Formula, Space group, Case, Theory, Result, expt.
L12 NbRu3, No. 221, "biaxially strained by -2.4% in the (001) plane, cell otherwise fixed", DFT (PBEsol), mean density of states in a window of roughly ±0.2 eV centred on E_F 1.018 states/eV per atom; Fermi-surface average of v_F 5.223 10⁵ m/s; strain energy 36.80 meV atom⁻¹; average of the two in-plane principal stresses (tension taken as positive) -17.83 GPa, -
Nb4VC2N3, No. 187, under uniaxial strain of -2.25% in the [11-20] direction, DFT (PBEsol), mean density of states in a window of roughly ±0.2 eV centred on E_F 0.479 states/eV per atom; strain energy 7.954 meV atom⁻¹; σ_uniaxial (tensile > 0) -10.71 GPa, -
TiMnSi2, No. 31, -, DFT (r2SCAN), mean density of states in a window of roughly ±0.2 eV centred on E_F 0.639 states/eV per atom; spin polarization near the Fermi level -30.42 %; maximum spin magnetic moment on a single atom 2.309 μB, -
Cu3PSb, No. 25, with the lattice vectors of Cu3PAs, DFT (PBEsol), mean density of states in a window of roughly ±0.2 eV centred on E_F 0.441 states/eV per atom, -
CuBiTe2, No. 160, pressurized to 4 GPa, DFT-LDA, mean density of states in a window of roughly ±0.2 eV centred on E_F 0.534 states/eV per atom; Fermi-surface average of v_F 6.630 10⁵ m/s, -
Li2AgBi, No. 225, with the lattice vectors of Li2AgSn, DFT (PBEsol), mean density of states in a window of roughly ±0.2 eV centred on E_F 0.290 states/eV per atom; Fermi-surface average of v_F 7.857 10⁵ m/s, -
Zr2NP, No. 166, -, rev-vdW-DF2, mean density of states in a window of roughly ±0.2 eV centred on E_F 0.277 states/eV per atom; Fermi-surface average of v_F 3.925 10⁵ m/s, -
dimanganese antimonide (Mn2Sb), No. 129, (100)-layered antiferromagnetic order, DFT (r2SCAN), mean density of states in a window of roughly ±0.2 eV centred on E_F 0.664 states/eV per atom, -
L12 NbCo3, Pm-3m, -, DFT (PBE), mean density of states in a window of roughly ±0.2 eV centred on E_F 1.022 states/eV per atom; Fermi-surface average of v_F 2.560 10⁵ m/s; polycrystalline shear modulus in the Voigt-Reuss-Hill approximation 130.1 GPa; E_Hill 329.7 GPa; second-order elastic constant C11 362.2 GPa; second-order elastic constant C12 173.3 GPa, -
Li2CuGe, No. 216, -, LAK, mean density of states in a window of roughly ±0.2 eV centred on E_F 0.250 states/eV per atom; Fermi-surface average of v_F 9.698 10⁵ m/s, -
BiTaSe4, Cm, "+2% biaxial strain in the (100) plane, other dimensions held", optB88-vdW, mean density of states in a window of roughly ±0.2 eV centred on E_F 0.340 states/eV per atom; strain energy 7.153 meV atom⁻¹; average of the two in-plane principal stresses (tension taken as positive) 1.971 GPa, -
Co, Fm-3m, -, DFT (r2SCAN), mean density of states in a window of roughly ±0.2 eV centred on E_F 0.648 states/eV per atom; Fermi-surface average of v_F 5.397 10⁵ m/s; spin polarization near the Fermi level -60.68 %; maximum spin magnetic moment on a single atom 1.904 μB, "Co (cubic close-packed (fcc), nanocrystalline, Fm-3m): ordered moment = 1.8 μB (film, 21.6 nm, for Co, 300 K, SQUID magnetometry)"